DFT results

monoclinic InSb5Te9 (#8)
functional: HSE06+D3
calculated band gap: 0.28 eV

In3GaSb4 (Fmm2)
functional: MS2
calculated band gap: 0.00 eV

(100) tetragonal NiP2Y surface (#119), slab thickness = 5.7 Å
functional: PBEsol+DMFT
calculated band gap: 0.00 eV

(101) tetragonal Cu2I4Zn surface (#121), slab thickness = 21.3 Å
functional: HSE06
calculated band gap: 3.23 eV
expt.: Cu2I4Zn (I-42m): band gap 3.1 eV (film, optical absorption)

orthorhombic silicon monotelluride (#36), ultrathin sheet, 2 ML
functional: HSE06+D3
calculated band gap: 1.15 eV
expt.: bulk SiTe (amorphous): optical gap 1.24 eV (mobility edge to mobility edge transition, pump-probe reflectivity)

(11-20) rhombohedral Al2N4ScY surface (#160), slab thickness = 7.8 Å
functional: rev-vdW-DF2
calculated band gap: 1.04 eV

(11-20) hexagonal N4NbTa2Zr surface (#187), slab thickness = 7.5 Å
functional: r2SCAN
calculated band gap: 0.00 eV

monoclinic MoReSe6Ta (#8), ultrathin sheet, 3 ML
functional: HSE12
calculated band gap: 1.43 eV

tetragonal Cs4CuKO2S (#123)
functional: HSE06
calculated band gap: 2.18 eV

scandium aluminate, (010) surface slab, ~8 Å thick, indexed on the ordered crystal's axes
functional: HSE06
calculated band gap: 4.88 eV

(100) monoclinic AlPt5 surface (#12), slab thickness = 22.9 Å
functional: HSE06
calculated band gap: 0.00 eV

monoclinic CoFe2Mn2 (#8)
functional: HISS
calculated band gap: 0.00 eV

Ba4C2N4Br2ICl (P1)
functional: evGW0@r²SCAN
calculated band gap: 5.57 eV

monoclinic Pd4Rh (#12)
functional: HSE06
calculated band gap: 0.00 eV

(100) tetragonal AuBr7Cs2 surface (#139), slab thickness = 8.0 Å
functional: r2SCAN
calculated band gap: 1.54 eV

(010) double perovskite AlCa2O6Ta surface, slab thickness = 5.4 Å
functional: rev-vdW-DF2
calculated band gap: 2.97 eV

tetragonal platinum(II) sulfide (#84)
functional: SCAN
calculated band gap: 0.41 eV
expt.: PtS (P42/mmc): band gap 0.64 eV (thermal gap)

GaCl3, sheet
functional: GW (G0W0@PBEsol)
calculated band gap: 7.24 eV

FeCo (Pmma)
functional: EV93
calculated band gap: 0.00 eV
expt.: FeCo (phase not stated): band gap 0 eV (metallic, no gap)

(110) tetragonal GeSi2 surface (#141), 8.3 Å layer with hydrogen surface passivation
functional: HISS
calculated band gap: 2.39 eV

ScSbO4 (P21/c), (001) surface, 10.5 Å film
functional: SCAN+rVV10
calculated band gap: 2.61 eV

RhSn2 (I4/mcm), (101) surface, 10.6 Å film
functional: r2SCAN
calculated band gap: 0.00 eV
expt.: bulk RhSn2 (C16, I4/mcm): band gap 0 eV (a metal, no gap)

(100) monoclinic Hf2Te3 surface (#11), slab thickness = 13.9 Å
functional: r²SCAN+SOC
calculated band gap: 0.00 eV

monoclinic BiS6Sb2Sc (#8)
functional: rev-vdW-DF2
calculated band gap: 0.75 eV

CsRbPtC2 (P3m1), (11-20) surface, 5.5 Å film
functional: r2SCAN
calculated band gap: 0.74 eV

(10-10) trigonal AlMn2O6 surface (#162), slab thickness = 16.3 Å
functional: r2SCAN
calculated band gap: 0.00 eV

(010) orthorhombic CaRhZn surface (#62), slab thickness = 13.1 Å
functional: HSE06
calculated band gap: 0.00 eV

(100) monoclinic CS5Y5 surface (#12), slab thickness = 11.5 Å
functional: HSE06
calculated band gap: 0.00 eV

tetragonal Pd5TaZn4 (#123)
functional: HSEsol
calculated band gap: 0.00 eV

hexagonal InPt3 (#194)
functional: LDA
calculated band gap: 0.00 eV
expt.: InPt3 (Cu3Au type, Pm-3m): band gap 0 eV (a metal, no gap)

(001) cubic AgAl surface (#227), slab thickness = 4.0 Å
functional: HISS
calculated band gap: 0.00 eV

Mg2Ir2Al (Immm), (100) surface, 7.8 Å film
functional: optPBE-vdW
calculated band gap: 0.00 eV